Computed values

ScAl3N4 [Pm-3m, no. 221] was studied in PBE, where its ρ_calc equals 4.022 g cm⁻³, its mean NN distance equals 2.110 Å, its cell length a equals 4.219 Å, its mean interatomic distance between scandium and its 6 nearest neighbouring atoms equals 2.110 Å and its mean interatomic distance between aluminum and its 6 nearest neighbouring atoms equals 2.110 Å.

A 2D sheet of boron nitride [P-6m2, no. 187] (N = 2 layers) was studied in LDA, where its theoretical minimum direct band gap equals 4.422 eV. Experiment gives BN (hexagonal (layered), P63/mmc) a smallest direct gap of 6.42 eV (film, 300 K, photocurrent excitation spectroscopy).